Task: estimate the r²SCAN+U shifted to the HSE06 gap result for monoclinic LiCr(CO3)(SO4) [P21].
Answer: zero-frequency electronic refractive index 1.59, optical dielectric constant 2.51, optical constant n at 589 nm 1.60, optical birefringence (λ → ∞) 0.130, birefringence Δn at 589 nm 0.140 and Abbe number 44

Q: What does r²SCAN shifted to the HSE06 gap give for CaCu2GeS4 [I-42m]?
A: The zero-frequency electronic refractive index is 2.49, the optical dielectric constant is 6.18, the optical constant n at 589 nm is 2.67, the optical birefringence (λ → ∞) is 0.055, the birefringence Δn at 589 nm is 0.052 and the direct optical absorption onset E_onset at 1 μm⁻¹ is 2.66 eV.

Q: What does r²SCAN shifted to the HSE06 gap give for tetragonal Li2PbGeSe4 [I-42m]?
A: The zero-frequency electronic refractive index is 2.78, the optical dielectric constant is 7.72, the optical constant n at 589 nm is 3.16, the optical birefringence (λ → ∞) is 0.028, the birefringence Δn at 589 nm is 0.044 and the direct optical absorption onset E_onset at 1 μm⁻¹ is 2.59 eV.

Q: What does r²SCAN+rVV10 shifted to the HSE06 gap give for monoclinic sodium actinium neptunium chloride (Na2AcNpCl8) [P2/m]?
A: The zero-frequency electronic refractive index is 1.73, the optical dielectric constant is 3.00, the optical constant n at 589 nm is 1.76, the optical birefringence (λ → ∞) is 0.016, the birefringence Δn at 589 nm is 0.019 and the Abbe number is 46.

Q: What does r²SCAN shifted to the HSE06 gap + spin-orbit coupling give for orthorhombic radium lead sulfide (RaPb4S5) [Immm]?
A: The zero-frequency electronic refractive index is 3.45, the optical dielectric constant is 11.9, the optical constant n at 589 nm is 4.30, the optical birefringence (λ → ∞) is 0.144, the birefringence Δn at 589 nm is 0.419 and the direct optical absorption onset E_onset at 1 μm⁻¹ is 1.14 eV.

Task: estimate the r²SCAN+U shifted to the HSE06 gap result for orthorhombic BiNiB3O7 [Aem2].
Answer: zero-frequency electronic refractive index 1.97, optical dielectric constant 3.89, optical constant n at 589 nm 2.01, optical birefringence (λ → ∞) 0.034, birefringence Δn at 589 nm 0.039 and Abbe number 37

Task: estimate the r²SCAN shifted to the HSE06 gap result for LiCAF (LiCAF).
Answer: zero-frequency electronic refractive index 1.39, optical dielectric constant 1.94, optical constant n at 589 nm 1.40, optical birefringence (λ → ∞) 0.001, birefringence Δn at 589 nm 0.001 and Abbe number 130
As measured, it has a refractive index of 1.39 (trigonal, single crystal, average index).

Q: What does r²SCAN+rVV10 shifted to the HSE06 gap give for orthorhombic Ca3SbP [Pmmn]?
A: The zero-frequency electronic refractive index is 2.89, the optical dielectric constant is 8.35, the optical constant n at 589 nm is 3.83, the optical birefringence (λ → ∞) is 0.141, the birefringence Δn at 589 nm is 1.078 and the direct optical absorption onset E_onset at 1 μm⁻¹ is 1.64 eV.

Task: estimate the r²SCAN+rVV10 shifted to the HSE06 gap result for triclinic C15H11ClLiN3O4 [P-1].
Answer: zero-frequency electronic refractive index 1.84, optical dielectric constant 3.37, optical constant n at 589 nm 1.91, optical birefringence (λ → ∞) 0.484, birefringence Δn at 589 nm 0.582 and Abbe number 14

Task: estimate the r²SCAN shifted to the HSE06 gap result for orthorhombic Sr2Sb2O5 [Pnma].
Answer: zero-frequency electronic refractive index 2.00, optical dielectric constant 4.00, optical constant n at 589 nm 2.09, optical birefringence (λ → ∞) 0.114, birefringence Δn at 589 nm 0.188 and Abbe number 14

Q: What does r²SCAN+rVV10 shifted to the HSE06 gap give for triclinic C14H14FNO2 [P-1]?
A: The zero-frequency electronic refractive index is 1.71, the optical dielectric constant is 2.92, the optical constant n at 589 nm is 1.74, the optical birefringence (λ → ∞) is 0.160, the birefringence Δn at 589 nm is 0.178 and the Abbe number is 33.

Task: estimate the r²SCAN shifted to the HSE06 gap result for orthorhombic CrCmS3 [Pnma].
Answer: zero-frequency electronic refractive index 3.16, optical dielectric constant 9.98, optical constant n at 589 nm 3.85, optical birefringence (λ → ∞) 0.168, birefringence Δn at 589 nm 0.285 and direct optical absorption onset E_onset at 1 μm⁻¹ 1.73 eV

Task: estimate the r²SCAN shifted to the HSE06 gap result for monoclinic actinium neptunium oxide (AcNpO4) [C2/c].
Answer: zero-frequency electronic refractive index 2.08, optical dielectric constant 4.33, optical constant n at 589 nm 2.14, optical birefringence (λ → ∞) 0.272, birefringence Δn at 589 nm 0.301 and Abbe number 20

Q: What does r²SCAN+rVV10 shifted to the HSE06 gap give for monoclinic indium thorium chloride (In3ThCl7) [Cm]?
A: The zero-frequency electronic refractive index is 2.04, the optical dielectric constant is 4.17, the optical constant n at 589 nm is 2.14, the optical birefringence (λ → ∞) is 0.106, the birefringence Δn at 589 nm is 0.154 and the Abbe number is 14.

Q: What does r²SCAN+rVV10 shifted to the HSE06 gap give for monoclinic BiKrF7 [P21/c]?
A: The zero-frequency electronic refractive index is 1.64, the optical dielectric constant is 2.68, the optical constant n at 589 nm is 1.67, the optical birefringence (λ → ∞) is 0.262, the birefringence Δn at 589 nm is 0.288 and the Abbe number is 28.

Task: estimate the r²SCAN+rVV10 shifted to the HSE06 gap result for orthorhombic barium lead sulfide (BaPb2S3) [Immm].
Answer: zero-frequency electronic refractive index 2.95, optical dielectric constant 8.71, optical constant n at 589 nm 3.47, optical birefringence (λ → ∞) 0.193, birefringence Δn at 589 nm 0.576 and direct optical absorption onset E_onset at 1 μm⁻¹ 2.28 eV

Q: What does r²SCAN+rVV10 shifted to the HSE06 gap give for monoclinic Na2CeSbTe4 [P2/m]?
A: The zero-frequency electronic refractive index is 2.89, the optical dielectric constant is 8.36, the optical constant n at 589 nm is 3.26, the optical birefringence (λ → ∞) is 0.271, the birefringence Δn at 589 nm is 0.429 and the direct optical absorption onset E_onset at 1 μm⁻¹ is 2.83 eV.

Task: estimate the r²SCAN shifted to the HSE06 gap result for NaPu2F7 [R-3m].
Answer: zero-frequency electronic refractive index 1.53, optical dielectric constant 2.34, optical constant n at 589 nm 1.54, optical birefringence (λ → ∞) 0.041, birefringence Δn at 589 nm 0.043 and Abbe number 68

Q: What does r²SCAN shifted to the HSE06 gap + spin-orbit coupling give for rhombohedral LaIClF [R3m]?
A: The zero-frequency electronic refractive index is 1.95, the optical dielectric constant is 3.79, the optical constant n at 589 nm is 2.00, the optical birefringence (λ → ∞) is 0.001, the birefringence Δn at 589 nm is 0.000 and the Abbe number is 24.

Q: What does r²SCAN shifted to the HSE06 gap give for monoclinic Mg3(BO3)(OH)2F [Pm]?
A: The zero-frequency electronic refractive index is 1.55, the optical dielectric constant is 2.41, the optical constant n at 589 nm is 1.56, the optical birefringence (λ → ∞) is 0.040, the birefringence Δn at 589 nm is 0.041 and the Abbe number is 79.

Task: estimate the r²SCAN+rVV10 shifted to the HSE06 gap result for monoclinic barium tin iodide (BaSnI4) [C2/m].
Answer: zero-frequency electronic refractive index 2.21, optical dielectric constant 4.88, optical constant n at 589 nm 2.36, optical birefringence (λ → ∞) 0.085, birefringence Δn at 589 nm 0.111 and Abbe number 9.7

Q: What does r²SCAN shifted to the HSE06 gap give for cubic Ga4AsP3 [P-43m]?
A: The zero-frequency electronic refractive index is 3.05, the optical dielectric constant is 9.30, the optical constant n at 589 nm is 3.39, the direct optical absorption onset E_onset at 1 μm⁻¹ is 2.42 eV, the calculated optical absorption onset relative to Eg is 0.48 eV and the direct optical absorption onset E_onset at 10 μm⁻¹ is 3.18 eV.

Q: What does r²SCAN shifted to the HSE06 gap give for chalcopyrite ZnSiAs2 [I-42d]?
A: The zero-frequency electronic refractive index is 3.22, the optical dielectric constant is 10.4, the optical constant n at 589 nm is 3.77, the optical birefringence (λ → ∞) is 0.021, the birefringence Δn at 589 nm is 0.069 and the direct optical absorption onset E_onset at 1 μm⁻¹ is 2.16 eV.
Experiment gives ZnSiAs2 (I-42d) a refractive index of 3.1 (experimental value quoted from a compilation) and an electronic permittivity of 10.475 (along c).

Task: estimate the r²SCAN+rVV10 shifted to the HSE06 gap result for C14H14ClN [P-1].
Answer: zero-frequency electronic refractive index 1.84, optical dielectric constant 3.38, optical constant n at 589 nm 1.91, optical birefringence (λ → ∞) 0.448, birefringence Δn at 589 nm 0.535 and Abbe number 16

Task: estimate the r²SCAN shifted to the HSE06 gap result for Tb2TiO5 [Pnma].
Answer: zero-frequency electronic refractive index 1.98, optical dielectric constant 3.91, optical constant n at 589 nm 2.01, optical birefringence (λ → ∞) 0.021, birefringence Δn at 589 nm 0.023 and Abbe number 38

Task: estimate the r²SCAN shifted to the HSE06 gap result for monoclinic zirconium titanium oxide (Zr5Ti7O24) [P2].
Answer: zero-frequency electronic refractive index 2.26, optical dielectric constant 5.09, optical constant n at 589 nm 2.32, optical birefringence (λ → ∞) 0.146, birefringence Δn at 589 nm 0.162 and Abbe number 26

Task: estimate the r²SCAN+U shifted to the HSE06 gap result for monoclinic EuFe4Cm3O12 [Pm].
Answer: zero-frequency electronic refractive index 2.26, optical dielectric constant 5.12, optical constant n at 589 nm 2.46, optical birefringence (λ → ∞) 0.040, birefringence Δn at 589 nm 0.061 and direct optical absorption onset E_onset at 1 μm⁻¹ 2.41 eV

Task: estimate the r²SCAN shifted to the HSE06 gap + spin-orbit coupling result for PbTe [Cm].
Answer: zero-frequency electronic refractive index 4.19, optical dielectric constant 17.5, optical constant n at 589 nm 4.78, optical birefringence (λ → ∞) 0.501, birefringence Δn at 589 nm 0.440 and direct optical absorption onset E_onset at 1 μm⁻¹ 0.82 eV
In the lab, PbTe (Fm-3m) shows a refractive index of 5.5 (infrared, over 3.5-40 um) and an electronic permittivity of 33 (300 K).

Task: estimate the r²SCAN shifted to the HSE06 gap result for orthorhombic potassium terbium copper sulfide (KTb2CuS4) [Cmcm].
Answer: zero-frequency electronic refractive index 2.37, optical dielectric constant 5.60, optical constant n at 589 nm 2.53, optical birefringence (λ → ∞) 0.129, birefringence Δn at 589 nm 0.152 and direct optical absorption onset E_onset at 1 μm⁻¹ 2.26 eV

Q: What does r²SCAN+rVV10 shifted to the HSE06 gap give for TlErSe2 [R-3m]?
A: The zero-frequency electronic refractive index is 2.76, the optical dielectric constant is 7.59, the optical constant n at 589 nm is 3.02, the optical birefringence (λ → ∞) is 0.114, the birefringence Δn at 589 nm is 0.150 and the direct optical absorption onset E_onset at 1 μm⁻¹ is 2.88 eV.

Q: What does r²SCAN+rVV10 shifted to the HSE06 gap give for triclinic C7H9Cl3GaN [P-1]?
A: The zero-frequency electronic refractive index is 1.70, the optical dielectric constant is 2.89, the optical constant n at 589 nm is 1.73, the optical birefringence (λ → ∞) is 0.197, the birefringence Δn at 589 nm is 0.224 and the Abbe number is 30.

Q: What does r²SCAN shifted to the HSE06 gap give for orthorhombic K2AgCl2F2 [Cmce]?
A: The zero-frequency electronic refractive index is 1.88, the optical dielectric constant is 3.55, the optical constant n at 589 nm is 2.38, the optical birefringence (λ → ∞) is 0.072, the birefringence Δn at 589 nm is 0.528 and the direct optical absorption onset E_onset at 1 μm⁻¹ is 2.21 eV.